ordered CuGa0.5In0.5O2 in P-3m1, #164
functional: SevenNet-l3i5 (machine-learned potential)
enthalpy of formation: -1.2 eV per atom

IrCoGeSi in P2_1, #4
functional: DFT-PBE
a-axis lattice constant: 4.705 Å
lattice parameter b: 4.646 Å
cell length c: 4.780 Å
density ρ: 11.19 g cm⁻³
mean nearest-neighbour distance: 2.390 Å
conventional unit cell angle β: 90.83 degrees

MgSeO in R3, N substituting for O (site 2 of 2), 1 in 8
functional: DFT (LDA)
calculated widest DOS gap near the Fermi level EF: 0.978 eV
calculated energy of the lowest unoccupied state relative to the highest occupied state: 0.000 eV

GeSSe in P3m1, sheet, 2 layers
functional: LAK
calculated energy gap: 0.4 eV

ordered BaSi0.75Ge0.25O3 in P1, #1
functional: DFT-PBEsol
cell volume per atom: 16 Å3/atom

Ta2O5 in Pmmn
functional: DFT-PBE
cell volume per atom: 14 Å3/atom
measured: Ta2O5 (Pmmm): volume 12.73 Å³/atom (diffraction)

GaAl2Sb3 in P3m1, #156, (11-20)-oriented surface, 8.8 Å slab
functional: HSE06@PBE
VBM depth below vacuum: 5.1 eV

ordered In0.5Ga0.5Se0.5Te0.5 in P3m1, #156, 2D slab, 3L
functional: PBE+D3(BJ)
energy of cleavage: 0.4 J m⁻²